SnCo7FeTa3 in R3m, rhombohedral, at 6 GPa by MACE-MPA-0 (machine-learned potential) => mean atomic volume 12.6 Å³/atom
Be2CdZn2Se5 in I-4m2 by PBEsol => mean atomic volume 21.1 Å³/atom
α-CdUO4, biaxial ε∥ = +3%, (0001) plane by MACE-MPA-0+D3(BJ) (machine-learned potential) => mean atomic volume 13.1 Å³/atom [measured: unstrained CdUO4 (Cmmm): volume 14.09 Å³/atom (diffraction)]
HgN3 in P21/c, at 0.5 GPa by r2SCAN+D3(BJ) => mean atomic volume 15.8 Å³/atom
Sn2Co4Cr3 in P-3m1, trigonal by PBEsol (remark: not the ground state) => mean atomic volume 12.7 Å³/atom
C8H10 in Pbca, orthorhombic by HSE06+D3 (remark: doubtful: two programs disagree under rVV10) => mean atomic volume 9.4 Å³/atom [measured: volume 9.77 Å³/atom (150 K, diffraction)]
Ti2PdNiSi4 in Pm by BEEF-vdW => mean atomic volume 13.9 Å³/atom
CrAgRb2I6 in P-3m1, trigonal by PBEsol => mean atomic volume 37.9 Å³/atom
C10Br8N2 in P2_1/c, monoclinic, at 3 GPa by r2SCAN+D3(BJ)-ATM => mean atomic volume 17.7 Å³/atom
SnTe in P6_3/mmc, hexagonal by PET-MAD-S 1.6 (machine-learned potential) => mean atomic volume 33.1 Å³/atom [measured: SnTe (Fm-3m): volume 31.55 Å³/atom (diffraction)]
Mn4ZnGaC2 in P-6m2 by PBEsol => mean atomic volume 10.7 Å³/atom
TlAgMnSnBr6 in R3 by r²SCAN => mean atomic volume 31.2 Å³/atom